Simulation summary

| Crystal | Symmetry | System | Functional | Remark | Volume [Å³/atom] | expt. |
|---|---|---|---|---|---|---|
| ordered HfSi0.5Ge0.5O4 | I-4m2 | - | DFT (LDA) | - | 10.9 | - |
| AgPd2Zr | I4/mmm | - | EAM (force field) | - | 17.5 | - |
| Ti2ZrVGe2 | P-4m2 | - | HSEsol | - | 16.3 | - |
| Te2Se | P63mc | at 1.5 GPa | rVV10 | - | 30.3 | - |
| ordered PbS0.5Se0.25Te0.25 | I-4m2 | under 1.5 GPa | MS-B86bl | - | 28.8 | - |
| BaCaTe2 | P4/mmm | - | DFT (LDA) | - | 36.0 | - |
| AlZn | Cm | - | WC | - | 15.4 | - |
| TiFeCoGa | F-43m | - | AM05 | - | 11.7 | - |
| ordered Mg0.25Cd0.5Hg0.25Te | Pm | under 4 GPa | PET-OMat-S (machine-learned potential) | - | 32.8 | - |
| La3LuO6 | P3m1 | under 10 GPa | CHGNet 0.3.0 (machine-learned potential) | - | 14.5 | - |
| K3H2Cl | P-3m1 | - | SevenNet-0 (machine-learned potential) | - | 26.6 | - |
| Ag6As2O6SSe | R3 | - | DFT-PBEsol | - | 17.2 | - |
| Au2ScSn | I4/mmm | - | PET-OMAD-S (machine-learned potential) | doubtful | 19.1 | - |
| ordered K0.5Rb0.5HF2 | I422 | under 4 GPa | DFT-PBEsol | - | 12.9 | - |
| BMg3N3 | P63/mmc | ε_biax = -0.5% in the (11-20) plane | DFT-PBEsol | - | 12.3 | unstrained BMg3N3 (P63/mmc): volume 12.46 Å³/atom (diffraction) |
| NVW | P3m1 | - | r²SCAN+SOC | - | 11.3 | - |
| CuLuSe2 | P3m1 | - | DFT-r2SCAN | - | 26.5 | - |
| Cd3Mg3S4Te2 | P3m1 | - | r²SCAN+SOC | - | 27.4 | - |
| AsIS | P3m1 | - | HSE06+D3 | - | 27.0 | - |
| CoPd5 | Cmmm | - | DFT-r2SCAN | - | 14.5 | - |
| GaSe | P63/mmc | - | r²SCAN+D3(BJ) | - | 24.2 | GaSe (P-6m2): volume 24.14 Å³/atom (diffraction) |
| Au2InSn | I-4m2 | - | DFT (LDA) | - | 19.9 | - |
| IrLaZn | P-6m2 | uniaxial strain ε = +1.6% along [1-100] | HSEsol | - | 21.3 | - |
| Mg2CoPtSb2 | P-4m2 | - | DFT-r2SCAN | - | 19.4 | - |
| ordered CdS0.8Se0.2 | Cm | uniaxial strain ε = +4.5% along [010] | DFT-HSE06 | - | 26.4 | - |
| Li3O4P | I-42m | - | MS2 | - | 9.4 | Li3O4P (Pnma): volume 9.89 Å³/atom (diffraction) |
| ordered Hf0.5Zr0.5MnFeP2 | C222 | - | DFT-HSE06 | - | 12.6 | - |
| ordered In0.5Ga0.5BSb2 | Amm2 | - | r²SCAN+SOC | - | 24.6 | - |
| AlLuO6Y2 | R-3 | ε_biax = +1% in the (10-10) plane | DFT-r2SCAN | - | 12.3 | - |
| PNO | I212121 | - | PET-OMat-S (machine-learned potential) | - | 13.0 | - |
| ordered AuGaSe1.5Te0.5 | C2 | - | rev-vdW-DF2 | - | 26.3 | - |
| CoSiSr | P4/nmm | - | DFT-HSE06 | - | 22.7 | - |